Formula & Space group & Method & Result & lab value \\
\hline
Sr₈CuIn₁₄PSe₁₆S₁₆ & #6 & HSEsol & calculated band gap in the presence of spin-orbit coupling 1.81 eV; ρ 4.68 g cm⁻³; energy relative to competing phases 46 meV/atom & - \\
Cu₄Ga₃AlTe₈ & #81 & DFT-HSE06 & calculated band gap in the presence of spin-orbit coupling 1.27 eV & CuAl0.25Ga0.75Te2 (alloy, I-42d): band gap = 1.34 eV (nanostructure) \\
PdHf₇O₁₆ & #1 & DFT-HSE06 & calculated band gap in the presence of spin-orbit coupling 3.21 eV & - \\
Mg3Sc2Al8Te8S10 & P2/m & HSE06+D3 & calculated band gap in the presence of spin-orbit coupling 1.35 eV; ρ 3.78 g cm⁻³; energy relative to competing phases 61 meV/atom & - \\